| formula | space group | experiment | theory | calculated minimum direct energy gap [eV] |
|---|---|---|---|---|
| ZnCa$_2$N$_2$ | I4/mmm | smallest direct gap = 1.9 eV (crystalline ZnCa2N2, powder) | optB88-vdW | 1.017 |
| Al$_2$GaBN$_4$ | Pm | - | GW (G0W0@PBE) | 4.686 |